Computed values

formula; space group; experiment; theory; result
TlCuSe2; I-42d; -; PBE+D3; calculated bandgap energy 0.00 eV
C15 LuRh2; Fd-3m; -; HSE06 hybrid DFT; E_f -0.85 eV/atom
KTaO3; Pm-3m; a = 3.984 Å (X-ray powder diffraction); vdW-DF2; cell length a 4.074 Å
barium yttrium zinc oxide BaY2ZnO5; Pnma; static permittivity = 15.4 (ceramic, microwave frequency); DFT (PBEsol); total (electronic + ionic) dielectric constant 21.0